Simulation summary

Compound & Space group & Theory & Remark & Longitudinal speed of sound in a polycrystal [km/s] & Transverse speed of sound in a polycrystal [km/s] & Elastic Debye temperature [K] & measured \\
\hline
ordered GaAs$_{0.25}$P$_{0.75}$ & P$\bar{4}$3m & PET-OMAD-S (machine-learned potential) & - & 5.381 & 3.061 & 368.8 & - \\
Mg$_{2}$CdC$_{3}$N$_{6}$ & C2/m & DFT-PBEsol & - & 6.405 & 2.879 & 427.7 & - \\
Pb$_{6}$TeS$_{2}$Se$_{3}$ & Cm & DFT-PBE & - & 2.539 & 1.443 & 151.1 & - \\
A15 Nb3Al & Pm-3n & PET-OMat-S (machine-learned potential) & - & 5.054 & 2.031 & 262.8 & longitudinal speed of sound 5.76 km/s (polycrystal, 300 K), Debye temperature 272 K (calorimetric, low-temperature specific heat) \\
Ga4Al4PNSb6 & I-42m & PET-OMAD-S (machine-learned potential) & - & 4.466 & 2.442 & 278.1 & - \\
face-centered cubic palladium & - & DFT (r2SCAN) & - & 4.492 & 1.791 & 245.2 & longitudinal speed of sound 4540 m/s (fcc, 293 K), transverse speed of sound 1900 m/s (fcc), Debye temperature 274 K (low-temperature value) \\
cubic boron arsenide & - & DFT-PBEsol & - & 7.730 & 4.953 & 677.7 & Debye temperature 800 K (zincblende) \\
SnPb3SeS3 & Pm-3m & DFT (LDA) & doubtful & 3.823 & 2.156 & 244.8 & - \\
ordered KAl$_{0.5}$In$_{0.5}$Te$_{2}$ & I$\bar{4}$2m & DFT-PBEsol & - & 2.784 & 1.618 & 167.8 & - \\
ordered AgAl$_{0.5}$Ga$_{0.5}$Se$_{2}$ & I$\bar{4}$ & DFT (LDA) & - & 4.127 & 1.918 & 224.1 & - \\
AlN & F-43m & DFT-PBEsol & - & 10.55 & 6.035 & 910.0 & AlN (P63mc): transverse speed of sound 6.396 km/s (single crystal, average of measured single-crystal elastic constants), Debye temperature 1150 K (298 K); AlN (wurtzite, P63mc): longitudinal speed of sound 10127 m/s \\
potassium thallium titanium fluoride KTlTiF$_{6}$ & P3m1 & DFT-PBEsol & - & 2.999 & 1.468 & 197.3 & - \\
ordered BaSe$_{0.75}$S$_{1.25}$ & P1 & DFT (LDA) & - & 3.620 & 1.678 & 183.9 & - \\
SnSiGeN$_{4}$ & P2$_{1}$/m & MACE-MPA-0+D3(BJ) (machine-learned potential) & - & 6.966 & 3.318 & 471.3 & - \\
zinc-blende CdTe & F-43m & PBE+D3 & - & 3.163 & 1.494 & 152.9 & longitudinal speed of sound 3.08 km/s, transverse speed of sound 1.7 km/s (zincblende, 300 K), Debye temperature 162 K (cubic, 300 K) \\
rock-salt HfC & Fm-3m & CHGNet 0.3.0 (machine-learned potential) & - & 5.327 & 2.667 & 383.1 & Debye temperature 549 K (calorimetric, per gram-atom of alloy, low-temperature heat capacity) \\